Computed values

Within DFT (PBEsol), HgZnSe2 (space group P63mc) is found to have a cell parameter a of 4.146 Å, a unit-cell parameter c of 13.71 Å, a crystal density of 6.898 g cm⁻³, an average nearest-neighbor distance of 2.496 Å and a min. internuclear distance of 2.429 Å. In2PO5 (space group #2) was studied in DFT (PBE), where its cell parameter a equals 5.330 Å, its lattice parameter b equals 6.456 Å, its unit-cell parameter c equals 6.972 Å, its crystal density equals 5.385 g cm⁻³, its average nearest-neighbor distance equals 1.786 Å and its average distance between P and its 4 nearest neighbours equals 1.558 Å. As measured, it has a = 5.22, b = 6.322, c = 6.789 Å (crystal structure determination, on the paper's own axes). Mo2WNbS8 (space group #25) was studied in r2SCAN+D3(BJ), where its cell parameter a equals 3.214 Å, its lattice parameter b equals 12.19 Å and its unit-cell parameter c equals 5.571 Å. Within PBE+D3(BJ), ZrPCl (space group #156) (at a (0001) biaxial strain of +0.8%) is found to have a cell parameter a of 3.691 Å and a unit-cell parameter c of 5.900 Å. SiAl2 (space group #164) was studied in DFT (PBE), where its cell parameter a equals 2.842 Å, its unit-cell parameter c equals 6.732 Å, its crystal density equals 2.893 g cm⁻³, its average nearest-neighbor distance equals 2.754 Å and its min. internuclear distance equals 2.754 Å. cubic BaPbO3 (space group Pm-3m) was studied in DFT-LDA, where its cell parameter a equals 4.253 Å, its crystal density equals 8.474 g cm⁻³, its average nearest-neighbor distance equals 2.303 Å and its average distance between Pb and its 6 nearest neighbours equals 2.126 Å. Measurements on it find a = 4.273 Å (cubic perovskite) and a density of 8.3 g/cm³ (perovskite). HfSeTe (space group #8) was studied in PBE+D3(BJ), where its cell parameter a equals 14.42 Å, its lattice parameter b equals 3.782 Å, its unit-cell parameter c equals 13.18 Å, its crystal density equals 7.989 g cm⁻³, its average nearest-neighbor distance equals 2.729 Å and its conventional unit cell angle β equals 117.0 deg. Ga substituting for Cd in CdZn2O3 (space group P3m1) (1 in 4) was studied in DFT (PBE), where its cell parameter a equals 3.361 Å, its unit-cell parameter c equals 8.277 Å, its mean dopant–neighbour distance over the 4 closest atoms equals 1.899 Å and its volume change per atom equals -2.357 %. Within r2SCAN meta-GGA, ordered BeSe0.75S0.25 (space group #215) is found to have a cell parameter a of 5.089 Å. Within DFT (PBE), SnHfO4 (space group #65) is found to have a cell parameter a of 6.853 Å, a lattice parameter b of 6.909 Å and a unit-cell parameter c of 3.230 Å. Within DFT (PBE), Nb6TaN7 (space group #187) is found to have a cell parameter a of 2.959 Å and a unit-cell parameter c of 20.20 Å. Within DFT (PBEsol), a substitutional Sb atom in t-Se ((0001)-oriented, in-plane biaxial strain of +1.6%, 1 of 27 sites doped) is found to have a cell parameter a of 4.123 Å, a unit-cell parameter c of 5.092 Å, a mean dopant–neighbour distance over the 2 closest atoms of 2.671 Å and a volume change per atom of 0.421 %. Within PBE+D3(BJ), Sn2HfS5Se (space group #8) is found to have a cell parameter a of 13.26 Å, a lattice parameter b of 3.670 Å, a unit-cell parameter c of 8.743 Å, a crystal density of 5.274 g cm⁻³, an average nearest-neighbor distance of 2.574 Å and a conventional unit cell angle β of 104.2 deg. Within PBE+D3(BJ), SnGeSSe3 (space group #6) is found to have a cell parameter a of 6.366 Å, a lattice parameter b of 3.689 Å and a unit-cell parameter c of 11.81 Å. fluorite-type Al2Pt (space group #225) was studied in r2SCAN meta-GGA, where its cell parameter a equals 5.901 Å. In the lab, it shows a = 5.92 Å (cF12). Hf2Ge (space group #140) was studied in DFT (PBE), where its cell parameter a equals 6.632 Å and its unit-cell parameter c equals 5.326 Å. Experiment gives it a = 6.596, c = 5.291 Å (polycrystal, X-ray powder diffraction). La at the Zr position in TiZrBa2O6 (space group #99) (substitution level 1/4) was studied in DFT (PBE), where its cell parameter a equals 5.858 Å, its unit-cell parameter c equals 4.378 Å, its mean dopant–neighbour distance over the 6 closest atoms equals 2.331 Å and its volume change per atom equals 4.738 %. Fe3Si (space group Fm-3m) was studied in DFT (PBEsol), where its cell parameter a equals 5.557 Å, its crystal density equals 7.573 g cm⁻³, its average nearest-neighbor distance equals 2.406 Å and its min. internuclear distance equals 2.406 Å. Experimentally, it has a = 5.655 Å (BiF3 type (D03)) and a density of 7.191 g/cm³ (single crystal, 293 K). Within DFT (PBEsol), Cu at the Mn position in GaNiMn (space group #194) (substitution level 1/12) is found to have a cell parameter a of 4.070 Å, a unit-cell parameter c of 5.065 Å, a mean dopant–neighbour distance over the 14 closest atoms of 2.652 Å and a volume change per atom of -0.124 %. Within DFT (PBEsol), cubic TiCaO3 (space group #221) is found to have a cell parameter a of 3.844 Å, a crystal density of 3.973 g cm⁻³, an average nearest-neighbor distance of 2.081 Å and an average distance between Ca and its 12 nearest neighbours of 2.718 Å. In the lab, TiCaO3 (Pm-3m) shows a = 3.85 Å (cubic perovskite, pseudocubic). In the lab, TiCaO3 (orthorhombic phase II, Pnma) shows a density of 4.1 g/cm³ (298 K). Ti at the vanadium position in V2MnK2O7 (space group #113) (substitution level 1/4) was studied in DFT (PBEsol), where its cell parameter a equals 8.587 Å, its unit-cell parameter c equals 5.499 Å, its mean dopant–neighbour distance over the 4 closest atoms equals 1.822 Å and its volume change per atom equals 0.881 %. ZnSnP2 (space group Fdd2) was studied in r2SCAN meta-GGA, where its cell parameter a equals 7.988 Å, its lattice parameter b equals 7.993 Å, its unit-cell parameter c equals 11.31 Å, its crystal density equals 4.526 g cm⁻³, its average nearest-neighbor distance equals 2.414 Å and its average distance between P and its 4 nearest neighbours equals 2.449 Å. Experiment gives ZnSnP2 (chalcopyrite, I-42d) a density of 4.52 g/cm³ (298 K, X-ray). Within DFT (PBEsol), Ti2NCl (space group #164) is found to have a cell parameter a of 3.037 Å, a unit-cell parameter c of 6.256 Å, a crystal density of 4.824 g cm⁻³, an average nearest-neighbor distance of 2.224 Å and a min. internuclear distance of 2.074 Å. Within r2SCAN meta-GGA, Al at the Si position (site 2 of 2) in 6R-CaSi2 (substitution level 1/16) is found to have a cell parameter a of 3.895 Å, a unit-cell parameter c of 30.46 Å, a mean dopant–neighbour distance over the 3 closest atoms of 2.467 Å and a volume change per atom of 1.762 %. Within r2SCAN meta-GGA, Fe at the Mn position in Rh2MnO4 (space group #141) (substitution level 1/4) is found to have a cell parameter a of 6.073 Å, a unit-cell parameter c of 8.626 Å, a mean dopant–neighbour distance over the 4 closest atoms of 2.004 Å and a volume change per atom of -0.622 %. Zr substituting for Na in NaCu2 (space group Fd-3m) (1 in 8) was studied in r2SCAN meta-GGA, where its cell parameter a equals 7.135 Å, its mean dopant–neighbour distance over the 16 closest atoms equals 2.960 Å and its volume change per atom equals -0.309 %. Al substituting for Ge in Sn2Si5Ge (space group P3m1) (1 in 4) was studied in DFT (PBE), where its cell parameter a equals 4.086 Å, its unit-cell parameter c equals 13.56 Å, its mean dopant–neighbour distance over the 4 closest atoms equals 2.465 Å and its volume change per atom equals 0.148 %. Within DFT (PBEsol), In at the Sn position in SnLiSr (space group #194) (25% In-doped) is found to have a cell parameter a of 5.069 Å, a unit-cell parameter c of 14.98 Å, a mean dopant–neighbour distance over the 3 closest atoms of 2.938 Å and a volume change per atom of 1.403 %. Nb at the Zr position (site 2 of 3) in Zr5TiN6 (space group #187) (20% Nb-doped) was studied in r2SCAN meta-GGA, where its cell parameter a equals 3.109 Å, its unit-cell parameter c equals 16.35 Å, its mean dopant–neighbour distance over the 6 closest atoms equals 2.228 Å and its volume change per atom equals -2.272 %. Se substituting for Te (next to 3 Pt) in PtPdTe4 (space group P-3m1) (1 in 16) was studied in DFT (PBEsol), where its cell parameter a equals 4.023 Å, its unit-cell parameter c equals 10.21 Å, its mean dopant–neighbour distance over the 3 closest atoms equals 2.589 Å and its volume change per atom equals -1.053 %. Within r2SCAN meta-GGA, Rb at the Ba position in MgCu2-type Rh2Ba (substitution level 1/8) is found to have a cell parameter a of 7.868 Å, a mean dopant–neighbour distance over the 16 closest atoms of 3.325 Å and a volume change per atom of 0.168 %. Within DFT (PBE), Zn substituting for Cu in Cu (space group Fm-3m) (1 in 27) (remark: doubtful: the k-mesh, or the interpolation on it, may be too coarse) is found to have a cell parameter a of 3.649 Å and a volume change per atom of 0.447 %.